[HSE06] orthorhombic ZnHg2PbTe4 [Pmm2, #25], -0.5% biaxial strain in the (001) plane: calculated minimum direct band gap = 1.267 eV
[HSE06] orthorhombic NbTlO4 [Cmmm, #65]: calculated minimum direct band gap = 2.871 eV
[LDA] cubic Ge5SiN8 [F-43m, #216]: calculated minimum direct band gap = 1.762 eV
[PBE0@PBE] hexagonal SnO2 [P6_222, #180], at 4 GPa: calculated minimum direct band gap = 4.665 eV [expt.: SnO2 (tetragonal, P42/mnm) at ambient pressure: band gap 3.6 eV]
[HSE06@PBE] orthorhombic MoHfO5 [Pmn2_1, #31]: calculated minimum direct band gap = 2.435 eV
[HSE06@PBE] Mo2S3Se [Cm]: calculated minimum direct band gap = 1.910 eV
[HSE06@PBE] tetragonal ZrHfO4 [P-4m2, #115], +3% biaxial strain in the (001) plane: calculated minimum direct band gap = 5.760 eV
[HSE06@PBE] Sn3Se5S, atomically thin sheet, +1% biaxial strain in its plane: calculated minimum direct band gap = 1.908 eV
[HSEsol] HfWO5 [Pmc21], on the lattice of TiWO5: calculated minimum direct band gap = 4.397 eV
[HSEsol] stephanite (Ag5SbS4): calculated minimum direct band gap = 1.326 eV [expt.: band gap 1.62 eV (stephanite, powder, diffuse reflectance spectroscopy)]
[PBE] monoclinic Ta2ScYO8 [P2, #3], -1.6% biaxial strain in the (001) plane: calculated minimum direct band gap = 4.324 eV
[HSE06@PBE] trigonal AlGaInP3 [P3m1, #156], started as P3m1 (form 2): calculated minimum direct band gap = 1.693 eV